DFT results

formula  space group  case  method  remark  result  lab value
LiMgB3  R-3m  -  r²SCAN  -  formation energy -0.18 eV/atom  -
Mg2InSbSe2  Imm2  -  r²SCAN  -  bulk modulus 45 GPa  -
Si3P4  C2/m  -  HSE  -  calculated least direct gap 0.92 eV; density 2.25 g/cm³; energy above competing phases 71 meV/atom  -
BiRhS  #198  temperature: 300  Boltzmann equation in r2SCAN+rVV10  -  mean lattice thermal conductivity at 300 K by the Boltzmann equation in r2SCAN 29.63 W/(m K); lattice thermal conductivity in its worst direction at 300 K by the Boltzmann equation in r2SCAN 29.63 W/(m K); ratio of the best direction's lattice thermal conductivity to the worst's at 300 K by the Boltzmann equation in r2SCAN 1.00; mean width of the phonons, as a share of their frequency, at 300 K by the Boltzmann equation in r2SCAN 0.50 %; share of the lattice thermal conductivity that is tunnelling between modes at 300 K by the Boltzmann equation in r2SCAN 0.00 %  -
GaSCl  Pmn21  -  HSE06+D3  -  calculated least direct gap 4.44 eV; density 3.28 g/cm³; energy above competing phases -30 meV/atom  -
KGeNbO5  #14  (101) face  r²SCAN  -  surface energy 0.82 J/m2  -
LiBeP  P63mc  -  r2SCAN+rVV10  -  formation energy -0.62 eV/atom  -
pre-perovskite lead titanate  -  -  HSE  -  calculated band gap 3.61 eV  -
ZnSi2PN5  #8  temperature: 300, grain: 20  Boltzmann equation in r2SCAN  -  mean lattice thermal conductivity at 300 K by the Boltzmann equation in r2SCAN 47.74 W/(m K); lattice thermal conductivity in its worst direction at 300 K by the Boltzmann equation in r2SCAN 34.73 W/(m K); ratio of the best direction's lattice thermal conductivity to the worst's at 300 K by the Boltzmann equation in r2SCAN 1.87; mean width of the phonons, as a share of their frequency, at 300 K by the Boltzmann equation in r2SCAN 0.51 %; share of the lattice thermal conductivity that is tunnelling between modes at 300 K by the Boltzmann equation in r2SCAN 0.25 %; mean lattice thermal conductivity in r2SCAN at 300 K in grains of 20 nm 10.8 W/(m K)  -
AsP  R3m  -  optB86b-vdW  -  calculated band gap 0.00 eV  AsP (alloy, Cmce): band gap 0.23 eV (FTIR absorption)
MgBeSe2  #122  -  Boltzmann equation in the hybrid HSE06  -  share of the lattice thermal conductivity that is tunnelling between modes at 300 K by the Boltzmann equation in HSE06 0.76 %; ratio of the best direction's lattice thermal conductivity to the worst's at 300 K by the Boltzmann equation in HSE06 1.16; lattice thermal conductivity in its worst direction at 300 K by the Boltzmann equation in HSE06 17.30 W/(m K); mean width of the phonons, as a share of their frequency, in HSE06 at 300 K 0.6 %; mean lattice thermal conductivity in HSE06 at 300 K 19.15 W/(m K)  -
MgHf(BO3)2  #148  -  r2SCAN, quasi-harmonic to first order  -  thermal expansion along c at 300 K by r2SCAN 13.6 10⁻⁶/K  -
CuAu3Ga2Al2Te8  #3  -  HSE  -  volume 32.5 Å³/atom  -
K6AlO3  P-1  wavelength: 633, thickness: 10  r2SCAN, for the best-conducting or the mean polarisation  -  energy of the lowest plasmon for the best-conducting or the mean polarisation 2.38 eV  -
Mg2AlSbN4  #31  -  r²SCAN  -  shear modulus 79 GPa; Young's modulus 200 GPa  -
Y2S3 (yttrium sulfide)  #62  -  r²SCAN  -  formation energy -2.39 eV/atom  Y2S3 (P21/m): formation enthalpy -1180 kJ/mol (298 K)
NiPtO3  P21/c  (010) surface  r²SCAN  -  surface energy 1.67 J/m2  -
InWO4  #65  -  r2SCAN+U, with HSE06's ε∞  -  static dielectric constant 24.4  -
CaHf5TiTaCo7Sb7As  R3m  temperature: 300  HSE  k-mesh untested  lattice thermal conductivity in its best direction at 300 K by the Boltzmann equation in HSE06 10.28 W/(m K); mean lattice thermal conductivity with one isotope of each element at 300 K by the Boltzmann equation in HSE06 7.84 W/(m K); lattice thermal conductivity along a at 300 K by the Boltzmann equation in HSE06 10.28 W/(m K); lattice thermal conductivity along b at 300 K by the Boltzmann equation in HSE06 10.28 W/(m K); lattice thermal conductivity along c at 300 K by the Boltzmann equation in HSE06 2.81 W/(m K)  -
PtSi2  P4/mmm  -  r²SCAN  -  root-mean-square Fermi velocity 8.50 10⁵ m/s; plasma frequency along a 5.71 eV; plasma frequency along b 5.71 eV; plasma frequency along c 5.79 eV  -
BiCd2SbI4  #10  -  r2SCAN+rVV10  -  formation energy -0.51 eV/atom  -
Zr3O  #167  -  r²SCAN  -  volume 18.0 Å³/atom  volume 17.83 Å³/atom (diffraction)
Nd2BiO2  #139  -  GGA-PBEsol  -  shear modulus 34 GPa; Young's modulus 88 GPa  -
Hf4Al3SiC7  P3m1  -  r²SCAN  -  net magnetic moment 0.00 μB/atom  -
Ni3GeO6  #148  double counting: following, bands: r2scan, kelvin: 600, wavelength: 633  r2SCAN+DMFT at 600 K with no U on the anions  -  reflectance at 633 nm by DMFT 26 %; absorption coefficient at 633 nm by DMFT 24.5 per μm; photon energy at which an insulator's absorption reaches 5 per μm by DMFT 1.1 eV; solar absorptance of a 200 nm film by DMFT 80 %  -
YSc2Au3Sb4  #122  -  HSE  -  calculated least direct gap 1.03 eV  -
Cu2WO4  #88  -  r2SCAN+U  -  net magnetic moment 0.00 μB/atom  -
MgAl3SiP5  #1  -  r²SCAN  -  density 2.31 g/cm³; cohesive energy 4.05 eV/atom  -
Ba13La2Ti16O48  #160  -  r²SCAN  -  largest longitudinal piezoelectric stress coefficient 7.99 C/m²; largest longitudinal piezoelectric strain coefficient 225.6 pC/N; largest longitudinal piezoelectric voltage coefficient 94.7 mV m/N; largest piezoelectric shear coefficient 456.6 pC/N; hydrostatic piezoelectric coefficient 29.4 pC/N; largest coupling of a longitudinal thickness vibration 46.2 %  -
MgMnAl2O6  #146  -  r2SCAN+U  -  bulk modulus 225 GPa  -
Sc3ZrRh4SbTe3  #111  -  r2SCAN+rVV10  -  volume 20.5 Å³/atom  -
Sm6Ni20As13  #174  -  r2SCAN+rVV10  -  spin polarisation of the current, negative for the minority spin 0.00 %; root-mean-square Fermi velocity 1.95 10⁵ m/s; lowest plasma frequency of any direction 1.45 eV; resistivity times mean free path 26.0 10⁻¹⁶ Ω m²; resistivity times mean free path, along the best axis 14.5 10⁻¹⁶ Ω m²; resistivity times mean free path, along the worst axis 43.3 10⁻¹⁶ Ω m²  -